Crystal  Space group  System  measured  Theory  Incompressibility [GPa]
γ-TiAl  P4/mmm  at 2 GPa  TiAl (γ, P4/mmm) at ambient pressure: bulk modulus = 110 GPa (298 K)  PET-OMAD-S (machine-learned potential)  116
AlB2-type lutetium diboride  -  -  -  PET-OMAD-S (machine-learned potential)  178
CdZnSeTe  P3m1, No. 156  -  -  PBEsol  48
MgTiS3  R-3, No. 148  -  -  PET-OMAD-S (machine-learned potential)  77
TiCuAl2  P4/mmm  -  -  PET-MAD-S 1.6 (machine-learned potential)  118
Cd3STe2  I-4m2, No. 119  -  -  PET-OMAD-S (machine-learned potential)  45
K2MgZnF6  Fm-3m, No. 225  -  -  LDA  91
B2 NiAl  Pm-3m  at 7.5 GPa  NiAl (Pm-3m) at ambient pressure: bulk modulus = 158 GPa  PET-OMAD-S (machine-learned potential)  190
B2 YMg  -  -  bulk modulus = 42 GPa (Voigt average from measured stiffnesses)  PBEsol  43
Ti2ZrC3  I4/mmm, No. 139  -  -  PET-OMAD-S (machine-learned potential)  236
AlBNAs  R3m, No. 160  -  -  PET-OMat-S (machine-learned potential)  142
CsCl-type ruthenium aluminide  -  -  bulk modulus = 208 GPa (polycrystal, experimental column of Table 8)  PBEsol  221
NaZn2  Fd-3m  -  -  PBEsol  43
MgCd  Pmma, No. 51  -  -  PET-OMAD-S (machine-learned potential)  49
GeCoSi  F-43m, No. 216  -  -  PBEsol  156
Ti2InGe  P63/mmc, No. 194  -  -  PBEsol  95
ScGaN2  P3m1, No. 156  (0001)-plane biaxial strain: -1.5%  -  PBEsol  169
AlB2-type tantalum diboride  P6/mmm, No. 191  -  bulk modulus = 336.3 GPa (AlB2-type hexagonal, powder, equation of state from high-pressure X-ray diffraction)  PBEsol  320
HfTaNb2C4  I-4m2  -  -  PBEsol  309
LuTl3  Pm-3m, No. 221  -  -  PET-OMAD-S (machine-learned potential)  45
BaHgO2  R-3m  -  -  PBEsol  52
L12 NbRh3  -  -  -  PBEsol  283
GaB2N2P  I-4m2  -  -  LDA  225
rock-salt lutetium monosulfide  Fm-3m, No. 225  -  -  MACE-MPA-0 (machine-learned potential)  104
Hg2SeTe  R3m, No. 160  -  -  PBEsol  46
TaVW2  P4/mmm  -  -  PBEsol  261
Sc2GaN3  I4/mmm, No. 139  -  -  PET-OMAD-S (machine-learned potential)  204
hcp magnesium  P63/mmc, No. 194  -  bulk modulus = 35.6 GPa (experimental value quoted from the AIP Handbook)  PET-OMAD-S (machine-learned potential)  36
LaCd  R-3m, No. 166  -  -  PBEsol  50
Al2Cu  P-3m1, No. 164  -  Al2Cu (I4/mcm): bulk modulus = 113.4 GPa (4.2 K, ultrasonic pulse-echo)  PBEsol  105
Hf2ZrCN2  P-3m1, No. 164  -  -  PBEsol  267
zinc-blende cadmium telluride  F-43m, No. 216  -  bulk modulus = 44.5 GPa (zincblende)  PBEsol  41